monoclinic Ga3SbN4 (Cm) by PBEsol → calculated VBM–CBM gap 0.29 eV
orthorhombic SnC2O6 (C222) by MS2 → calculated VBM–CBM gap 2.75 eV
hcp Y (P63/mmc), at 4.5 GPa by PBE → calculated VBM–CBM gap 0.00 eV [expt.: Y (α, P63/mmc) at ambient pressure: band gap = 0 eV (a metal, no gap)]
tin selenide, two-dimensional crystal, ε_biax = +2.25% in plane by HSEsol → calculated VBM–CBM gap 1.52 eV
orthorhombic zinc gallium selenide (Fmm2) by PBE+D3(BJ) → calculated VBM–CBM gap 1.08 eV [expt.: ZnGa2Se4 (phase not stated): band gap = 2.2 eV (298 K, approximate)]
tetragonal PbHgSe2 (P-4m2) by PBE0 → calculated VBM–CBM gap 1.41 eV
Ga2AlN3 (P3m1) by revPBE → calculated VBM–CBM gap 2.15 eV [expt.: Ga2AlN3 (alloy, P63mc): band gap = 4.09 eV (film, photoluminescence peak)]
CaIrO3 (Cmcm), +0.8% biaxial strain in the (001) plane by PBEsol → calculated VBM–CBM gap 0.00 eV [expt.: unstrained CaIrO3 (post-perovskite, Cmcm): band gap = 0.34 eV (resistivity)]
orthorhombic In2GaP3 (Cmc2_1) by PBE0@PBE → calculated VBM–CBM gap 2.23 eV
Pb2GeSe3 (P-3m1), +0.5% biaxial strain in the (10-10) plane by PBE0 → calculated VBM–CBM gap 0.00 eV
orthorhombic SbVCl4I4 (Pmmm), [100], [001] shear strain component = +1.5% by PBE+D3(BJ) → calculated VBM–CBM gap 0.00 eV
NaCsGeBr6 (F-43m) by PBEsol → calculated VBM–CBM gap 0.19 eV
hexagonal K2SeO (P6_3mc), under uniaxial strain of +1.6% in the [0001] direction, other dimensions fixed by PBE0@PBE → calculated VBM–CBM gap 2.91 eV
trigonal GeSiO4 (P-3m1) by HSE06@PBE → calculated VBM–CBM gap 5.57 eV
YSc3AlInAs6 (Pmm2) by revTPSS → calculated VBM–CBM gap 0.00 eV
rock-salt scandium nitride (Fm-3m), biaxial ε∥ = -1.5%, (001) plane by TPSS → calculated VBM–CBM gap 0.00 eV [expt.: unstrained ScN (Fm-3m): band gap = 0.9 eV]
orthorhombic WTi2VO8 (Pmmm) by WC → calculated VBM–CBM gap 0.00 eV
tetragonal CsRbFCl (P4/mmm) by HSE06@PBE → calculated VBM–CBM gap 6.17 eV
cadmium gallate spinel, ε_[110] = +2%, uniaxial by WC (remark: doubtful: the k-points may have missed a band edge, or a crossing of bands) → calculated VBM–CBM gap 1.42 eV [expt.: unstrained CdGa2O4 (Fd-3m): band gap = 3.5 eV (powder, diffuse reflectance)]
monoclinic WGeSiO6 (P2), biaxial ε∥ = +0.8%, (010) plane by rev-vdW-DF2 → calculated VBM–CBM gap 2.81 eV
AlB2N3 (P3m1) by HSE06 → calculated VBM–CBM gap 4.90 eV
Co2GaSn (P4/mmm), at 3 GPa by LDA → calculated VBM–CBM gap 0.00 eV
rhombohedral sodium bismuth sulfide (R-3m), biaxial ε∥ = +2.25%, (0001) plane by revPBE → calculated VBM–CBM gap 1.39 eV [expt.: NaBiS2 (alloy, Fm-3m): band gap = 1.4 eV (nanostructure, optical absorption)]
trigonal Hf3Se5Te (P3m1) by r2SCAN+D3(BJ) → calculated VBM–CBM gap 0.00 eV
trigonal HfZrCl6 (P312), 1.5 GPa by LDA → calculated VBM–CBM gap 0.00 eV
rhombohedral GeSb2Se2Te2 (R3m) by HSE06 (remark: doubtful: the k-points may have missed a band edge, or a crossing of bands) → calculated VBM–CBM gap 0.40 eV
pyrite-type ruthenium diselenide by GW (G0W0@PBE) (remark: doubtful: the gap is so narrow that the bands may be crossed or inverted) → calculated VBM–CBM gap 0.03 eV [expt.: band gap = 0.9 eV]
tetragonal Fe3Co2 (P4/mmm) by PBE → calculated VBM–CBM gap 0.00 eV
trigonal AlYO3 (P3m1), biaxial ε∥ = -1%, (0001) plane by TPSS → calculated VBM–CBM gap 3.24 eV
cobalt(II) bromide, two-dimensional crystal by r2SCAN+rVV10 (remark: not the ground state; doubtful) → calculated VBM–CBM gap 1.50 eV
cubic sodium iodide (Fm-3m) by PBE0 → calculated VBM–CBM gap 5.45 eV [expt.: band gap = 5.89 eV]
monoclinic GeSiN2O (Cm), ε_[100] = -1.5%, uniaxial by HSE06@PBE → calculated VBM–CBM gap 4.95 eV